Computed values

TiVSn2S8 in P2/m / BEEF-vdW / DOS within ~0.4 eV of EF 0.362 states/eV per atom / spin polarisation of the electronic states near the Fermi level 54.07 % / largest local magnetic moment (spin contribution) 0.969 μ_B
Pb2IrO4 in P4/mmm / PBEsol / DOS within ~0.4 eV of EF 0.703 states/eV per atom
monoclinic W₅Mo₇ in #10, +2% (001) biaxial strain, out-of-plane dimension fixed / r²SCAN (remark: doubtful) / DOS within ~0.4 eV of EF 0.512 states/eV per atom
orthorhombic AgRu₂Al₃In in #38 / HLE17 / DOS within ~0.4 eV of EF 0.401 states/eV per atom
tetragonal NbMnNi₂ in #139, spin-parallel state / rVV10 / DOS within ~0.4 eV of EF 0.839 states/eV per atom / spin polarisation of the electronic states near the Fermi level -21.79 % / largest local magnetic moment (spin contribution) 2.174 μ_B
trigonal TiPtS₂Se₂ in #164 / rev-vdW-DF2 / DOS within ~0.4 eV of EF 0.323 states/eV per atom
orthorhombic Bi₂SbTe₄ in #74 / r²SCAN / DOS within ~0.4 eV of EF 0.363 states/eV per atom
tetragonal Cu₉ZnGa₂ in #123 / r²SCAN / DOS within ~0.4 eV of EF 0.255 states/eV per atom
TiCo6Al5 in Cmmm / AM05 / DOS within ~0.4 eV of EF 0.609 states/eV per atom
CoRu2Ni3GeSi5 in P4mm / PBEsol / DOS within ~0.4 eV of EF 0.508 states/eV per atom
Zr4CoGa in P4/mcc / N12 / DOS within ~0.4 eV of EF 1.293 states/eV per atom
monoclinic TaSn₂PtS₈ in #10, (001)-plane biaxial strain: -0.5% / LDA (remark: doubtful: the average over energy may be far from the value at the Fermi level itself, and can even change the other way) / DOS within ~0.4 eV of EF 0.237 states/eV per atom
monoclinic NbV₇B₈ in #5 / v2-sregTM / DOS within ~0.4 eV of EF 0.356 states/eV per atom
TiNiSi-type TiPtGe / optB88-vdW / DOS within ~0.4 eV of EF 0.479 states/eV per atom
tetragonal RuIn₂ in #123 / LDA (VWN)+SOC / DOS within ~0.4 eV of EF 0.490 states/eV per atom
cubic Hf₄GaO₈ in #216 / MS1 / DOS within ~0.4 eV of EF 0.229 states/eV per atom
CoPd4 in I4/mmm, spins up-up-down / PBEsol / DOS within ~0.4 eV of EF 1.578 states/eV per atom / spin polarisation of the electronic states near the Fermi level -10.47 % / largest local magnetic moment (spin contribution) 1.999 μ_B
orthorhombic TiNb₁₁ in #65 / r²SCAN / DOS within ~0.4 eV of EF 1.413 states/eV per atom
monoclinic Cu₂SiTe₃ in #8, Imm2 ordering / PBEsol / DOS within ~0.4 eV of EF 0.181 states/eV per atom / energy relative to the ordered Cc structure 0.541 meV per atom
hexagonal Mo₃GaC₂ in #194, fixed V₃GaC₂ cell / LDA / DOS within ~0.4 eV of EF 0.653 states/eV per atom
Ga6AlN3As4 in R3m / r²SCAN / DOS within ~0.4 eV of EF 0.264 states/eV per atom
BaSrCu3O5 in C2/m, C2/m order with 80% unlike pairs / r2SCAN-L / DOS within ~0.4 eV of EF 0.271 states/eV per atom
TiVNi2Si4 in I4/mmm / r²SCAN / DOS within ~0.4 eV of EF 0.565 states/eV per atom / configurational energy relative to the ordered P4/mmm structure containing 33% unlike pairs 20.38 meV per atom
trigonal Pd₂BiTe₃ in #164 / r²SCAN / DOS within ~0.4 eV of EF 0.479 states/eV per atom / G_VRH 20.55 GPa / Young's modulus E in the Hill approximation 54.76 GPa / second-order elastic constant C11 87.50 GPa / second-order elastic constant C12 43.46 GPa / second-order elastic constant C13 42.76 GPa
rhombohedral In₁₃C₂ in #166 / BEEF-vdW / DOS within ~0.4 eV of EF 0.389 states/eV per atom
tetragonal Hf₂TaTiCr₈ in #115 / AM05 / DOS within ~0.4 eV of EF 0.663 states/eV per atom
orthorhombic Ti₂NbMoS₈ in #25, [100] axis strained uniaxially by -1% / mBEEF / DOS within ~0.4 eV of EF 0.333 states/eV per atom
tetragonal Ti₂Co₅NiAl₄ in #139, [001] axis strained uniaxially by +1.5% / OFR2 / DOS within ~0.4 eV of EF 0.706 states/eV per atom
YNi4Si6 in I-42m, on the lattice of YRu4Si6 / HSE06 / DOS within ~0.4 eV of EF 0.337 states/eV per atom
cubic WAg₁₂ in #204 / HSE06 / DOS within ~0.4 eV of EF 0.382 states/eV per atom
tetragonal LNO327 in #139 / optB88-vdW / DOS within ~0.4 eV of EF 0.237 states/eV per atom / spin polarisation of the electronic states near the Fermi level -16.05 % / largest local magnetic moment (spin contribution) 0.269 μ_B; vs measured: La3Ni2O7 (Cmcm): ordered moment 0.66 μB (powder, for Ni, 4 K, muon spin rotation)
ScPd2Sb in P63/mmc / MN15-L / DOS within ~0.4 eV of EF 0.522 states/eV per atom